Calculated properties

| crystal | space group | case | theory | remark | result | lab value |
|---|---|---|---|---|---|---|
| baddeleyite-type HfO<sub>2</sub> | - | - | r²SCAN | - | bulk elastic modulus 206 GPa | bulk modulus 195 GPa (X-ray diffraction under pressure) |
| Ruddlesden-Popper Ba<sub>2</sub>ZrO<sub>4</sub> | I4/mmm | - | PBEsol | - | ρ<sub>calc</sub> 6.128 g cm⁻³; ⟨d<sub>NN</sub>⟩ 2.246 Å; cell parameter a 4.170 Å; unit cell dimension c 13.40 Å | a = 4.205, c = 13.587 Å (diffraction) |
| barium titanium tin oxide Ba<sub>2</sub>TiSnO<sub>6</sub> | P4/mmm | -1.5% biaxial strain in the (001) plane | PBEsol | - | cell parameter a 4.006 Å; unit cell dimension c 8.181 Å; ρ<sub>calc</sub> 6.793 g cm⁻³; ⟨d<sub>NN</sub>⟩ 2.155 Å; shortest Sn–neighbor distance in the first coordination shell 2.003 Å; maximum distance from Sn to its first-shell neighbors 2.125 Å | - |
| Ga<sub>4</sub>N<sub>3</sub>Cl<sub>3</sub> | - | two-dimensional (2D) nanosheet, +2% uniaxial strain along a shortest lattice vector, other dimensions held | HSE06@PBE | - | calculated direct gap E<sub>g</sub>,dir 3.789 eV | - |
| V<sub>2</sub>CN | P4/mmm | -2.4% biaxial strain in the (110) plane, other dimensions held | r²SCAN | - | calculated bandgap 0.0 eV | - |
| WTi3N4 | P-3m1 | - | PET-MAD-S 1.6 (machine-learned potential) | - | average volume per atom 10 Å³ per atom | - |
| TaMo3S4Se4 | P3m1 | - | rev-vdW-DF2 | - | average DOS within approximately ±0.4 eV of the Fermi level 0.212 states/eV per atom | - |
| Ca<sub>6</sub>SiGeO<sub>2</sub> | Imm2 | - | MACE-MPA-0 (machine-learned potential) | - | softest optical mode frequency at q = 0 (negative if unstable) -41.19 cm-1 | - |
| Mo4SSeTe6 | P3m1 | - | rev-vdW-DF2 | - | heat of formation -0.4 eV/atom | - |
| tantalum molybdenum sulfide TaMoS<sub>4</sub> | C2/m | +3% uniaxial strain along [010] | PBE+D3(BJ) | - | maximum distance from S to its first-shell neighbors 2.459 Å; ⟨ε<sub>⊥</sub>⟩ -0.519 % | - |
| Ti-Ru-Al compound Ti<sub>3</sub>Ru<sub>2</sub>Al<sub>3</sub> | Pmm2 | +1.6% uniaxial strain along [100] | PBEsol | doubtful: the run may have ended in a false, metastable or unconverged electronic or spin state | maximum atom-resolved spin moment 0.039 μ_B | - |
| Cs2TaNbO6 | P4/mmm | - | RPBE | - | bulk elastic modulus 151 GPa | - |
| Sr2PbTi3O9 | P4/mmm | at 4 GPa | PBE | doubtful | harmonic mean of the directional hole effective masses 1.458 m_e | - |
| ordered PbS<sub>0.5</sub>Se<sub>0.5</sub> | Fd-3m | - | PET-OMAD-S (machine-learned potential) | - | average volume per atom 27 Å³ per atom | - |
| vanadium molybdenum nitride VMoN<sub>2</sub> | P-3m1 | P-3m1 order with 12% unlike pairs | PBEsol | - | ρ<sub>calc</sub> 7.949 g cm⁻³; ⟨d<sub>NN</sub>⟩ 2.091 Å; cell parameter a 2.781 Å; unit cell dimension c 21.82 Å | - |
| SnSi<sub>2</sub>CGe<sub>2</sub> | P3m1 | - | PBEsol | - | average volume per atom 19 Å³ per atom | - |